Simulation summary

compound; space group; case; theory; atomic volume [A^3/atom]; lab value
NaLa2CuTe6; P4/nmm; -; r2SCAN; 29.7; -
KCuSb2Se4; Cmcm; -; r2SCAN+rVV10; 25.8; -
K4MnO4I; P3m1; -; r2SCAN; 23.0; -
YbZnSi; P63/mmc; -; r2SCAN; 19.4; -
LuFe4As2; P42/mnm; -; r2SCAN; 14.8; -
Mn3MoO6; R3; -; r2SCAN; 11.1; -
LiNiCr4S8; F-43m; -; r2SCAN; 17.3; -
LiMn2P; F-43m; -; r2SCAN; 11.5; -
AgBa2GaO4; P4/mmm; -; r2SCAN+rVV10; 16.2; -
Cs3K3BiAs; P-6m2; -; PBE; 49.9; -
KGdPd6; Fm-3m; -; r2SCAN; 17.7; -
ThTiI6; R3; -; r2SCAN+rVV10; 40.4; -
ZrH; Fd-3m; -; r2SCAN; 12.7; ZrH (P42/mmc): volume = 13.01 Å³/atom (diffraction)
ThOsIn; Pnma; -; r2SCAN; 22.5; -
RbU2O6; Pmc21; -; r2SCAN; 17.7; -
YNi2Ge2As; I4/mmm; without spin polarization; r2SCAN; 16.2; -